CdZnAsI in #156 / PBEsol+D3(BJ) / formation energy per atom: -0.2 eV atom⁻¹
LiLa4CuO8 in Cmmm / r²SCAN0 / calculated bandgap: 3.7 eV
rutile-type CoF$_2$, at the lattice parameters of MnF$_2$ / mBJ / net spin moment: 0.0 μB/atom
WMoS2Se2 in P-6m2, +2.4% biaxial strain in the (0001) plane / PBE+D3(BJ) / strain energy: 16.41 meV per atom / mean in-plane stress (negative in compression): 5.681 GPa
ordered MoSSe$_{0.25}$Te$_{0.75}$ in #8, -1.6% biaxial strain parallel to (100) / PBE+D3(BJ) / calculated bandgap: 0.2 eV
HfW$_3$Mo$_2$N$_6$ in #12, pressure: 6 GPa / SCAN / electronic DOS in a window of about ±0.4 eV centered on the Fermi energy: 0.348 states/eV per atom
anatase TiO2 in I41/amd, at 6 GPa / Buckingham (force field) / volume: 11 Å3/atom; vs lab value: TiO2 (I41/amd) at ambient pressure: volume 12.01 Å³/atom (diffraction)
CdIn2Se4 in P-42m, +1% biaxial strain in the (001) plane / HSE06@PBE / calculated minimum direct band gap: 1.661 eV; vs lab value: unstrained CdIn2Se4 (P-42m): smallest direct gap 1.72 eV (photocurrent spectral response in a photoelectrochemical cell)